We ran SevenNet-l3i5+D3(BJ) (machine-learned potential) on a sheet of MoSe2 (two layers, parallel, Se over a hollow) and found that its interlayer binding energy Eb of the two sheets is 0.538 J/m².
We ran optB88-vdW on a sheet of BiSbSTe2 (two layers, turned 180°, Te over Te) (remark: doubtful) and found that its ionization potential is 5.16 eV.
We ran rev-vdW-DF2 on Sn2Ge2TeSSe2 (Pm) (1 + 1 superlattice) and found that its mean atomic volume is 25.9 A^3/atom.
We ran PBE on Pt3Pb2TeS (R3m) and found that its formation energy per atom is -0.28 eV per atom.
We ran PET-MAD-S 1.6 (machine-learned potential) on PtPdTe4 (P2/m) and found that its formation energy per atom is -0.40 eV per atom.
When Pt is calculated with PET-OMat-S (machine-learned potential), the mean atomic volume is 15.6 A^3/atom. When Pt (Fm-3m) is measured, the volume is 15.08 Å³/atom (diffraction).
We ran PBE on Ga6As4BiSb (P-4m2) (1 + 1 superlattice) and found that its theoretical density is 5.523 g/cc, its mean distance to the closest neighbouring atom is 2.551 angstrom, its lattice parameter a is 4.206 angstrom, its c is 17.82 angstrom, its mean bond length at the Bi site for 4-fold coordination is 2.711 angstrom and its mean bond length at the Sb site for 4-fold coordination is 2.645 angstrom.
We ran vdW-DF-cx on PdCl2 (R-3m) (remark: doubtful) and found that its density of electronic states g(E) within roughly 0.4 eV on either side of the Fermi level is 1.463 states/eV per atom.
When a sheet of VAsBr (two layers, turned 180°, As over a hollow) is calculated with LDA, the density of electronic states g(E) within roughly 0.2 eV on either side of the Fermi level is 1.003 states/eV per atom, the spin polarisation near the Fermi level is -13.60 % and the largest single-site spin moment (m_max) is 0.462 Bohr magnetons.
When Mo2TiVSi4 (Pmm2) is calculated with PBEsol, the formation energy per atom is -0.39 eV per atom.
When a sheet of AsSbSe2Te is calculated with HSE06@PBE (remark: doubtful), the electron affinity is 4.38 eV.
We ran SevenNet-0 (machine-learned potential) on TaNbAsP (Imm2) (1 + 1 superlattice) and found that its Voigt–Reuss–Hill shear modulus is 60.39 GPa, its VRH-averaged elastic modulus E is 162.1 GPa and its highest Γ-point phonon frequency of the simulation cell is 334.5 cm⁻¹.